Simulation summary

r2SCAN+rVV10 gives LaInSe3 (Pnma, #62) a modulus of rigidity of 35.2 GPa and a Young's modulus of 90.8 GPa.
r2SCAN+rVV10 predicts that Cd5OS4 (I-4, #82) has a modulus of rigidity of 16 GPa and a Young's modulus of 44 GPa.
r2SCAN+rVV10 gives Ag8Se (I4/mmm, #139) a modulus of rigidity of 26 GPa and a Young's modulus of 73 GPa.
r²SCAN gives Hf6Ni16Si7 (Fm-3m, #225) a modulus of rigidity of 117 GPa and a Young's modulus of 296 GPa.
r²SCAN predicts that CoOs7 (P-6m2, #187) has a modulus of rigidity of 233 GPa and a Young's modulus of 584 GPa.
r2SCAN+U predicts that Ca2VO3 (C2/m, #12) has a modulus of rigidity of 91 GPa and a Young's modulus of 222 GPa.
r2SCAN+U gives Na32Mn7GaO32 (P1, #1) a modulus of rigidity of 28 GPa and a Young's modulus of 72 GPa.
r2SCAN+rVV10 predicts that TcZn15Sn16Sb16P16 (P1, #1) has a modulus of rigidity of 32 GPa and a Young's modulus of 83 GPa.
r2SCAN+rVV10 gives Ag2SnTe3 (Cc) a modulus of rigidity of 12 GPa and a Young's modulus of 33 GPa.
r²SCAN predicts that Ti10Ga3Sb3 (P-62m) has a modulus of rigidity of 63 GPa and a Young's modulus of 161 GPa.
r2SCAN+rVV10 gives CuIn3Al8Sb12 (P1, #1) a modulus of rigidity of 18 GPa and a Young's modulus of 48 GPa.
r²SCAN predicts that Mg4MnPd15 (P4/mmm, #123) has a modulus of rigidity of 45 GPa and a Young's modulus of 123 GPa.
r2SCAN+rVV10 gives η-Mo3Co3N a modulus of rigidity of 111 GPa and a Young's modulus of 293 GPa.
r2SCAN+rVV10 gives CuHg2InSe4 (Cm, #8) a modulus of rigidity of 16 GPa and a Young's modulus of 45 GPa.
r²SCAN gives half-Heusler LiAlSi a modulus of rigidity of 61 GPa and a Young's modulus of 141 GPa.
r²SCAN predicts that tetratantalum hafnium pentacarbide (HfTa4C5) (I4/m, #87) has a modulus of rigidity of 226 GPa and a Young's modulus of 550 GPa. Measurements on Ta0.8Hf0.2C (alloy, Fm-3m) find a Young's modulus of 484 GPa (nanoindentation).
r2SCAN+U predicts that Mn16O3SF24 (I-42m, #121) has a modulus of rigidity of 27 GPa and a Young's modulus of 75 GPa.
r²SCAN predicts that CaTi7Co16Ge8 (Fm-3m) has a modulus of rigidity of 93 GPa and a Young's modulus of 238 GPa.
r²SCAN predicts that Ni5Pt2 (C2/m, #12) has a modulus of rigidity of 91 GPa and a Young's modulus of 240 GPa.
r²SCAN gives PtSnSi (R-3m) a modulus of rigidity of 25 GPa and a Young's modulus of 68 GPa.
r2SCAN+U+rVV10 gives NiSnCl6 (P-31c) a modulus of rigidity of 12 GPa and a Young's modulus of 31 GPa.
r²SCAN predicts that Al5O7(OH) (P6_3mc, #186) has a modulus of rigidity of 124 GPa and a Young's modulus of 312 GPa.
r²SCAN predicts that HfTiB4 (P6/mmm, #191) has a modulus of rigidity of 259 GPa and a Young's modulus of 582 GPa.
r2SCAN+D4 predicts that ZrS3 (P21/m) has a modulus of rigidity of 24 GPa and a Young's modulus of 60 GPa.
r²SCAN predicts that Zr5GaSn3 (P6_3/mcm, #193) has a modulus of rigidity of 75 GPa and a Young's modulus of 186 GPa.
GGA-PBEsol predicts that PtAs (P-3m1, #164) has a modulus of rigidity of 30 GPa and a Young's modulus of 84 GPa.
r²SCAN gives manganese distannide (MnSn2) (I4/mcm, #140) a modulus of rigidity of 42 GPa and a Young's modulus of 101 GPa.
r²SCAN predicts that Co7Ga3 (C2/m, #12) has a modulus of rigidity of 89 GPa and a Young's modulus of 230 GPa.
r2SCAN+rVV10 predicts that NaYSe2 (R-3m, #166) has a modulus of rigidity of 30 GPa and a Young's modulus of 73 GPa.
r²SCAN predicts that BaY2PtO5 (P4/mbm, #127) has a modulus of rigidity of 67 GPa and a Young's modulus of 175 GPa.
r²SCAN predicts that In2Ti2O7 (Fd-3m, #227) has a modulus of rigidity of 66 GPa and a Young's modulus of 180 GPa.
r²SCAN predicts that HfNb3Al2C2 (P3m1, #156) has a modulus of rigidity of 121 GPa and a Young's modulus of 294 GPa.